InGa2AlSb4 in P1, P1 ordered phase, 56% dissimilar pairs by GGA-PBEsol => volume 30.3 Å³ per atom
Sr2RuO4 in Fmmm by PET-OMat-S (machine-learned potential) => volume 14.0 Å³ per atom [measured: Sr2RuO4 (I4/mmm): volume = 13.60 Å³/atom (diffraction)]
LuSi2NbO8 in I-4m2 by GGA-PBE => lattice constant a 6.691 Å, lattice constant c 5.978 Å, density 5.609 g/cm³, mean distance to the nearest neighbour 1.728 Å
Cu3TaSe2S2 in Cmm2, +1% biaxial strain parallel to (001) by PET-MAD-S 1.6 (machine-learned potential) => energy relative to the unstrained cell 1.237 meV/atom, mean in-plane stress, positive in tension 0.895 GPa
B2 MnPd in Pm-3m, +1.5% biaxial strain parallel to (001) by WC (remark: doubtful: the cells may differ in a second way, such as a distortion that only some of them made, so their differences needn't come from the stated change) => largest spin moment on one atom 3.761 μB [measured: unstrained MnPd (CuAuI type, P4/mmm): ordered moment = 4.4 μB (for Mn, 298 K, neutron diffraction)]
Cs2TaNbO6 in P4/mmm by GGA-PBEsol => elastic constant C33 368.5 GPa, elastic constant C44 115.4 GPa, Poisson's ratio (Hill average) 0.229, longitudinal speed of sound in a polycrystal 6.773 km/s, transverse speed of sound in a polycrystal 4.013 km/s, elastic Debye temperature 552.1 K
WZ aluminium arsenide, -3% biaxial strain in (10-10), no Poisson relaxation by AM05 (remark: without LO-TO splitting) => highest zone-center phonon frequency 388 cm⁻¹ [measured: unstrained AlAs (zinc blende, F-43m): highest zone-centre phonon = 363 cm⁻¹ (Raman)]
tetradymite-type Sb2SeTe2, +1% biaxial strain parallel to (0001) by PBE+D3(BJ) => lattice constant a 4.230 Å, lattice constant c 28.98 Å, density 6.409 g/cm³, mean distance to the nearest neighbour 2.996 Å, shortest distance from Sb to its first shell of neighbours 2.995 Å, longest distance from Sb to its first shell of neighbours 3.003 Å [measured: unstrained Sb2SeTe2 (tetradymite type, R-3m): a = 4.188, c = 29.937 Å]